First-principles data

[hybrid DFT (HSE06)] alpha-PbO2-type SnO2 (space group Pbcn), Li substituting for Sn, 1 in 16: calculated maximum gap around the Fermi energy = 1.883 eV, calculated energy gap between occupied and unoccupied states = 1.883 eV, total magnetization of the cell = 3 μ_B, maximum local spin moment = 0.836 μ_B; vs measured: SnO2 (Pbcn): band gap = 3.74 eV (film, optical transmission)